AlCuPtY₃Mg₃ (#174) by DFT (PBEsol) → atomic volume 21.6 Å^3/atom
CdZnGeSe4 (I-4), -1.5% biaxial strain in the (001) plane by DFT (PBEsol) → E_strained − E_unstrained 3.003 meV per atom, mean in-plane normal stress in the tension-positive convention -1.238 GPa
LiNi₃ (#25) by DFT (r2SCAN) → lowest zone-centre optic mode frequency (negative when imaginary) 126.7 cm-1
Lu₄AsSb₂Bi (#10) by MACE-MPA-0 (machine-learned potential) → lowest zone-centre optic mode frequency (negative when imaginary) 44.27 cm-1
ilmenite-type MgGeO₃, uniaxial [0001] strain of -1% by DD-r2SCANH → computed electronic band gap 7.57 eV [observed: unstrained MgGeO3 (Pbca): optical gap 5.68 eV (polycrystal, 295 K, diffuse reflectance)]
GaVMgO₄ (#74) by r2SCAN+rVV10 → density of states N(E) averaged over approximately E_F ± 0.4 eV 0.268 states/eV per atom, near-E_F spin polarization 99.98 %, maximum spin magnetic moment on a single atom 1.837 Bohr magnetons
ZnSnSe₂, two-dimensional (2D) nanosheet by HSE06@PBE (remark: doubtful) → ionisation energy 5.87 eV
MgHg₂O₃ (#36) by rMS-RPBEl → atomic volume 16.1 Å^3/atom